monoclinic ordered Si1.5Ge1.5N4 in C2, #5 | PET-MAD-S 1.6 (machine-learned potential) | shear modulus (Hill average) 133.1 GPa | Young's modulus (Hill average) 337.4 GPa | Poisson's ratio (Hill average) 0.268 | Vickers hardness (empirical estimate) 20.09 GPa | longitudinal speed of sound in a polycrystal 9.400 km/s | transverse speed of sound in a polycrystal 5.292 km/s
CaSnO3 in Pm-3m, on the lattice of PbSnO3 | PBEsol | shear modulus (Hill average) 79.98 GPa | Young's modulus (Hill average) 200.2 GPa | elastic constant C11 269.3 GPa | elastic constant C12 67.09 GPa | elastic constant C44 68.35 GPa [experiment: unstrained CaSnO3 (Pnma): shear modulus 88 GPa (powder, ultrasonic interferometry)]
RuCuAl2 in Cmmm | PET-MAD-S 1.6 (machine-learned potential) | shear modulus (Hill average) 99.81 GPa | Young's modulus (Hill average) 247.4 GPa | Poisson's ratio (Hill average) 0.239 | longitudinal speed of sound in a polycrystal 6.470 km/s | transverse speed of sound in a polycrystal 3.787 km/s | elastic Debye temperature 531.1 K
trigonal Se in P3221, #154, at 4.5 GPa | PBEsol | shear modulus (Hill average) 36.54 GPa | Young's modulus (Hill average) 91.91 GPa | enthalpy relative to the C2/m structure -53.04 meV/atom | Poisson's ratio (Hill average) 0.258 | longitudinal speed of sound in a polycrystal 4.278 km/s | transverse speed of sound in a polycrystal 2.444 km/s [experiment: Se (amorphous) at ambient pressure: Young's modulus 9.62 GPa, Poisson's ratio 0.322 (293 K), longitudinal speed of sound 1.84 km/s (290 K), transverse speed of sound 0.96 km/s (290 K); Se (trigonal gray, P3121) at ambient pressure: shear modulus 6.6 GPa (polycrystal)]
tetragonal ordered Sc0.5Ga0.5N in P4/mmm, #123, lattice parameters set to ScInN2 values | PBEsol | shear modulus (Hill average) 86.17 GPa | Young's modulus (Hill average) 205.7 GPa | elastic constant C11 282.4 GPa | elastic constant C12 -23.93 GPa | elastic constant C13 84.77 GPa | elastic constant C33 153.2 GPa
HfZrVN3 in Imm2 | SevenNet-l3i5 (machine-learned potential) | shear modulus (Hill average) 104.0 GPa | Young's modulus (Hill average) 274.2 GPa | Poisson's ratio (Hill average) 0.318 | longitudinal speed of sound in a polycrystal 6.547 km/s | transverse speed of sound in a polycrystal 3.383 km/s | elastic Debye temperature 506.4 K
monoclinic ordered Ge2.5Sn0.5N4 in Pm, #6 | PET-MAD-S 1.6 (machine-learned potential) | shear modulus (Hill average) 67.14 GPa | Young's modulus (Hill average) 176.1 GPa
orthorhombic ordered Mg0.5Zn0.5SnO3 in Pmc21, #26 | rigid-ion Morse (force field) | shear modulus (Hill average) 94.18 GPa | Young's modulus (Hill average) 233.0 GPa | Poisson's ratio (Hill average) 0.237 | longitudinal speed of sound in a polycrystal 6.545 km/s | transverse speed of sound in a polycrystal 3.843 km/s | elastic Debye temperature 570.0 K
zinc-blende HgSe in F-43m | r2SCAN | shear modulus (Hill average) 13.62 GPa | Young's modulus (Hill average) 37.46 GPa | elastic constant C11 59.46 GPa | elastic constant C12 45.47 GPa | elastic constant C44 21.23 GPa | Poisson's ratio (Hill average) 0.376 [experiment: shear modulus 14.8 GPa (isotropic average of measured elastic constants), C11 62.2 GPa (ultrasonic wave velocities), C12 51.9 GPa, C44 22.01 GPa (300 K, 10 MHz ultrasonic pulse-echo), Poisson's ratio 0.361 (isotropic average of measured elastic constants)]
cubic SrZrO3 in Pm-3m, #221 | r2SCAN | shear modulus (Hill average) 98.08 GPa | Young's modulus (Hill average) 246.0 GPa | energy relative to the Pnma structure 48.33 meV/atom | Poisson's ratio (Hill average) 0.254 | longitudinal speed of sound in a polycrystal 7.514 km/s [experiment: SrZrO3 (Pnma): Poisson's ratio 0.25; SrZrO3 (perovskite, Pnma): Young's modulus 170 GPa]
InBNSb in P3m1 | SevenNet-0 (machine-learned potential) (remark: doubtful: it relaxed to a cell whose proportions differ from the given one's by over 8%) | shear modulus (Hill average) 18.63 GPa | Young's modulus (Hill average) 50.83 GPa | elastic constant C11 84.22 GPa | elastic constant C12 53.03 GPa | elastic constant C13 42.56 GPa | elastic constant C33 120.6 GPa
ST12 Ge | PET-OMAD-S (machine-learned potential) | shear modulus (Hill average) 35.06 GPa | Young's modulus (Hill average) 86.68 GPa | energy relative to the lonsdaleite structure 108.3 meV/atom | Poisson's ratio (Hill average) 0.236 | Vickers hardness (empirical estimate) 5.294 GPa | longitudinal speed of sound in a polycrystal 4.127 km/s [experiment: Ge (Fd-3m): shear modulus 54.5 GPa (isotropic aggregate from single-crystal elastic constants), Young's modulus 128 GPa, microindentation hardness 800 kgf/mm², or 7.85 GPa (single crystal), longitudinal speed of sound 5400 m/s (low frequency); Ge (diamond cubic, Fd-3m): Poisson's ratio 0.278 (125 to 375 K)]
cubic Co4 Ti1 W1 in F-43m, #216 | EAM (force field) | shear modulus (Hill average) 75.80 GPa | Young's modulus (Hill average) 201.2 GPa | elastic constant C11 273.2 GPa | elastic constant C12 154.1 GPa | elastic constant C44 89.05 GPa
rhombohedral Ga3 O6 Sc1 in R3, #146 | GFN1-xTB (tight binding) | shear modulus (Hill average) 44.18 GPa | Young's modulus (Hill average) 118.8 GPa | elastic constant C11 223.8 GPa | elastic constant C12 104.7 GPa | elastic constant C13 69.96 GPa | elastic constant C33 209.8 GPa
hexagonal ordered YIn0.5Ga0.5S3 in P-6m2, #187 | MACE-MPA-0 (machine-learned potential) | shear modulus (Hill average) 16.03 GPa | Young's modulus (Hill average) 44.56 GPa | elastic constant C11 81.76 GPa | elastic constant C12 64.98 GPa | elastic constant C13 56.38 GPa | elastic constant C33 87.37 GPa
orthorhombic Ge2 Nb1 in Pnma, #62 | MACE-MPA-0 (machine-learned potential) | shear modulus (Hill average) 96.47 GPa | Young's modulus (Hill average) 241.6 GPa
tetragonal Al6 Nb1 W1 in P4/mmm, #123 | PET-OMat-S (machine-learned potential) | shear modulus (Hill average) 77.94 GPa | Young's modulus (Hill average) 195.0 GPa | elastic constant C11 184.0 GPa | elastic constant C12 122.2 GPa | elastic constant C13 71.61 GPa | elastic constant C33 280.9 GPa
orthorhombic O9 S1 W2 in Cmmm, #65 | PET-OMat-S (machine-learned potential) | shear modulus (Hill average) 121.5 GPa | Young's modulus (Hill average) 290.7 GPa | Poisson's ratio (Hill average) 0.196 | longitudinal speed of sound in a polycrystal 7.638 km/s | transverse speed of sound in a polycrystal 4.695 km/s | elastic Debye temperature 645.5 K
cubic Mn1 Te1 in Fm-3m, #225 | MACE-MPA-0 (machine-learned potential) (remark: not the ground state) | shear modulus (Hill average) 25.93 GPa | Young's modulus (Hill average) 65.30 GPa | elastic constant C11 91.19 GPa | elastic constant C12 22.14 GPa | elastic constant C44 21.39 GPa | Poisson's ratio (Hill average) 0.259 [experiment: Mn1 Te1 (F-43m): Young's modulus 34 GPa (film, nanoindentation on the)]
cubic MnZrF6 in Fm-3m, #225 | PBE | shear modulus (Hill average) 24.48 GPa | Young's modulus (Hill average) 65.72 GPa | elastic constant C11 149.0 GPa | elastic constant C12 29.88 GPa | elastic constant C44 12.15 GPa | largest spin moment on one atom 4.220 μB
cubic ordered Sn0.5Si0.5O2 in F-43m, #216 | PBE+U | shear modulus (Hill average) 21.85 GPa | Young's modulus (Hill average) 61.29 GPa | elastic constant C11 119.5 GPa | elastic constant C12 97.41 GPa | elastic constant C44 34.46 GPa
rock-salt PbSe in Fm-3m | PBEsol | shear modulus (Hill average) 30.56 GPa | Young's modulus (Hill average) 77.46 GPa | elastic constant C11 142.5 GPa | elastic constant C12 12.07 GPa | elastic constant C44 17.38 GPa [experiment: shear modulus 26.2 GPa (isotropic average of measured elastic constants), Young's modulus 65.2 GPa (300 K, from measured sound speeds, ultrasonic pulse-echo), C11 123.7 GPa (rock salt, 298 K), C12 19 GPa (cubic), C44 15.91 GPa (298 K)]
Sn2PbSi5 in Cmm2 | PET-OMAD-S (machine-learned potential) | shear modulus (Hill average) 26.93 GPa | Young's modulus (Hill average) 70.41 GPa | Poisson's ratio (Hill average) 0.307 | longitudinal speed of sound in a polycrystal 4.500 km/s | transverse speed of sound in a polycrystal 2.373 km/s | elastic Debye temperature 268.7 K
wurtzite ZnTe in P63mc | PBEsol | shear modulus (Hill average) 23.71 GPa | Young's modulus (Hill average) 61.48 GPa | elastic constant C11 84.57 GPa | elastic constant C12 37.62 GPa | elastic constant C13 27.32 GPa [experiment: ZnTe (F-43m): shear modulus 23.4 GPa, Young's modulus 61.1 GPa]
cubic perovskite PbSnO3 in Pm-3m, #221 | r2SCAN | shear modulus (Hill average) 94.57 GPa | Young's modulus (Hill average) 240.9 GPa | elastic constant C11 317.8 GPa | elastic constant C12 107.2 GPa | elastic constant C44 88.03 GPa
Li2SnMoO6 in R-3 | PBEsol+U | shear modulus (Hill average) 79.57 GPa | Young's modulus (Hill average) 199.6 GPa | elastic constant C11 245.5 GPa | elastic constant C12 62.18 GPa | elastic constant C13 97.84 GPa
trigonal Cu2 Li1 in P-3m1, #164 | PET-OMAD-S (machine-learned potential) | shear modulus (Hill average) 32.43 GPa | Young's modulus (Hill average) 86.37 GPa | elastic constant C11 163.7 GPa | elastic constant C12 72.15 GPa | elastic constant C13 35.59 GPa | elastic constant C33 159.8 GPa
orthorhombic Co1 Fe3 Ni8 in Pmmm, #47 | MEAM (force field) | shear modulus (Hill average) 92.84 GPa | Young's modulus (Hill average) 239.3 GPa
trigonal Co5 Ni1 Pd2 in P3m1, #156 | MACE-MPA-0 (machine-learned potential) | shear modulus (Hill average) 72.64 GPa | Young's modulus (Hill average) 193.1 GPa | elastic constant C11 311.4 GPa | elastic constant C12 152.8 GPa | elastic constant C13 112.2 GPa | elastic constant C33 316.0 GPa
zinc-blende AlSb | PBEsol | shear modulus (Hill average) 29.08 GPa | Young's modulus (Hill average) 74.01 GPa | elastic constant C11 81.16 GPa | elastic constant C12 40.80 GPa | elastic constant C44 37.14 GPa [experiment: shear modulus 31.1 GPa (zincblende, isotropic polycrystal average), Young's modulus 83 GPa (polycrystal, 298 K), C11 87.69 GPa (single crystal, 298 K), C12 44.2 GPa (ZnS type, single crystal, adiabatic), C44 40.76 GPa (zinc blende, 300 K)]
β-WSi2 | PBEsol | shear modulus (Hill average) 157.0 GPa | Young's modulus (Hill average) 385.2 GPa | elastic constant C11 452.5 GPa | elastic constant C12 87.00 GPa | elastic constant C13 149.4 GPa | elastic constant C33 440.7 GPa [experiment: WSi2 (I4/mmm): shear modulus 204 GPa; WSi2 (tetragonal, I4/mmm): Young's modulus 438 GPa]
orthorhombic Al2 B2 N3 Sb1 in Amm2, #38 | MACE-MPA-0 (machine-learned potential) (remark: doubtful: it relaxed to a cell whose proportions differ from the given one's by over 8%) | shear modulus (Hill average) 26.65 GPa | Young's modulus (Hill average) 71.65 GPa | Poisson's ratio (Hill average) 0.344 | longitudinal speed of sound in a polycrystal 5.817 km/s | transverse speed of sound in a polycrystal 2.834 km/s | elastic Debye temperature 384.6 K